Computed values

formula, space group, system, method, remark, result, measured
Ni3O4, Fd-3m, at 8 GPa, r2SCAN+rVV10, -, DOS within ~0.4 eV of E_F 0.352 states/eV per atom; highest spin magnetic moment among all atomic sites 1.652 Bohr magnetons, -
tetragonal HfGeZrTiO8, No. 82, +1.6% (001) biaxial strain, r2SCAN, -, average volume per atom 10.7 A^3/atom, -
CaC2-type BaC2, -, -, B3PW91, -, computed lowest direct bandgap 3.748 eV, -
rhombohedral NbTaLi2O6, No. 148, -, PBEsol, -, direction-averaged hole mass m_h (harmonic mean) 1.744 mₑ, -
zinc-blende AlN, -, -, AM05, -, average volume per atom 10.5 A^3/atom, AlN (P63mc): volume = 10.43 Å³/atom (diffraction)
monoclinic B6N5Sb, No. 8, -, rev-vdW-DF2, -, Sb-site bond length averaged over the 3 nearest neighbours 2.453 Å, -
monoclinic Ti8Si7Ge, No. 10, under uniaxial strain of -1.2% in the [100] direction, AM05, -, DOS within ~0.4 eV of E_F 0.609 states/eV per atom, -
cubic K2TeCl6, -, at 2 GPa, PBEsol, -, average volume per atom 25.8 A^3/atom, K2TeCl6 (Fm-3m) at ambient pressure: volume = 28.96 Å³/atom (diffraction)
orthorhombic Sn5CdSe6, No. 35, under uniaxial strain of +0.5% in the [010] direction, rVV10, -, computed energy band gap 0.00 eV, -
InAlSe3, R32, -, MACE-MPA-0 (machine-learned potential), -, elastic modulus C44 15.04 GPa; VRH Poisson's ratio 0.362; longitudinal wave velocity of the polycrystalline aggregate 4.027 km/s; transverse wave speed c_T in a polycrystalline solid 1.871 km/s; elastic-constant Debye temperature T_D 218.6 K, -
tetragonal Mo3HfN4, No. 123, -, LDA, -, DOS at the Fermi level 0.657 states/eV per atom, -
tetragonal Ba2SeS, No. 123, +3.6% (001) biaxial strain, GW (G0W0@LDA), -, computed energy band gap 3.18 eV, -
orthorhombic TaTlO4, No. 36, +1.6% (001) biaxial strain, HSE06@PBE, -, computed energy band gap 1.69 eV, -
trigonal S, No. 152, -, r2SCAN, without LO-TO splitting, ω_max(Γ) 493 1/cm, "S (orthorhombic S8, Fddd): highest zone-centre phonon = 470 cm⁻¹ (powder, Raman)"
monoclinic W4S7Te, No. 8, under uniaxial strain of +1.6% in the [100] direction, PET-MAD-S 1.6+D3(BJ) (machine-learned potential), -, average volume per atom 19.2 A^3/atom, -
trigonal SiSn, No. 164, -, PBE, -, DOS within ~0.2 eV of E_F 0.305 states/eV per atom; modulus of rigidity (Hill average) 20.15 GPa; E_Hill 53.24 GPa; elastic modulus C11 67.41 GPa; elastic modulus C12 38.43 GPa; elastic modulus C13 32.96 GPa, -
karelianite (V2O3), -, constrained to the Cr2O3 lattice, PBEsol, -, magnetic moment 0.00 μB/atom, -
hexagonal PbCdLi2, No. 187, -, PBEsol, -, DOS within ~0.2 eV of E_F 0.461 states/eV per atom; mean magnitude of the group velocity on the Fermi surface 8.751 10⁵ m/s, -
orthorhombic Al8Co2TaTi, No. 44, +1% (001) biaxial strain, PET-OMat-S (machine-learned potential), -, average volume per atom 14.8 A^3/atom, -
tetragonal Ga2InP3, No. 119, "-3.6% strain along [100], no Poisson relaxation", PBEsol, -, lowest ω_opt(Γ) (< 0 if imaginary) 67.33 1/cm, -
V3Co3SnGeSi2, Pm, -, r2SCAN, doubtful: it includes the strain energy of another functional's geometry, formation enthalpy -0.21 eV per atom, -
trigonal YGe2SbTe5, No. 156, +1.5% (0001) biaxial strain, rev-vdW-DF2, -, E_strained − E_unstrained 3.098 meV per atom; average in-plane stress (tensile positive) 1.091 GPa, -
TiSiC2, R3m, "+2% biaxial strain in the (0001) plane, other dimensions held", r2SCAN, -, lowest ω_opt(Γ) (< 0 if imaginary) 188.6 1/cm; mean high-frequency relative permittivity 11.52; n_∞ (orientational average) 3.394, -
cubic perovskite SrCrO3, Pm-3m, -, PBEsol, -, average volume per atom 10.8 A^3/atom, -